1. Cs4Ta2Ni3Zn2As7 (P-4m2, tetragonal): r²SCAN+rVV10 volume 25 Å³ per atom
2. RhGeP (Pmn2_1, orthorhombic): r²SCAN volume 16 Å³ per atom
3. Li3AlSb2 (Cmce, orthorhombic): r²SCAN+rVV10 volume 22 Å³ per atom
4. La2FeGaO6 (R32, rhombohedral): HSE volume 12 Å³ per atom
5. 1T-HfTe2 (P-3m1): r²SCAN+D4 volume 31 Å³ per atom
6. MgZnO2 (P4/nmm): r²SCAN volume 10 Å³ per atom
7. BaCaAl4Si4O16 (P-3, trigonal): r²SCAN+rVV10 volume 14 Å³ per atom
8. Mg26O25 (Pmmm, orthorhombic): GGA-PBEsol volume 11 Å³ per atom
9. Pd2FeAl (I4/mmm, tetragonal): r²SCAN volume 14 Å³ per atom
10. V4P3S (P6_3/mmc, hexagonal), no spin: r²SCAN volume 13 Å³ per atom
11. Sb(SeO3)F3 (R-3m, rhombohedral): vdW-DF-cx volume 16 Å³ per atom
12. CsRbBa3Mo3Re2O20 (C2): r²SCAN volume 18 Å³ per atom
13. ZnGa5TiN7 (Cm): r²SCAN volume 12 Å³ per atom
14. Bi2S3 (R-3m): r²SCAN volume 27 Å³ per atom; vs experiment: Bi2S3 (Pnma): volume 24.91 Å³/atom (diffraction)
15. LaTmO2Te (I4mm, tetragonal): r²SCAN volume 20 Å³ per atom
16. Na2Si25C24H15I (P1): r²SCAN volume 12 Å³ per atom
17. TaW3C3 (R3m), no spin: r²SCAN volume 11 Å³ per atom
18. Hf2WC3 (P6_3/mmc, hexagonal): r²SCAN volume 12 Å³ per atom
19. Li3VS4 (I-42m): r²SCAN volume 21 Å³ per atom
20. AgIn17Sb6S36 (Pm, monoclinic): HSEsol volume 23 Å³ per atom
21. Zn2OS (Pna2_1, orthorhombic): HSEsol volume 15 Å³ per atom
22. Ti4VC2N3 (C2/m, monoclinic): r²SCAN volume 10 Å³ per atom
23. ScPtAs (F-43m, cubic): r²SCAN volume 19 Å³ per atom
24. CuReO4 (Pnma, orthorhombic): r²SCAN volume 14 Å³ per atom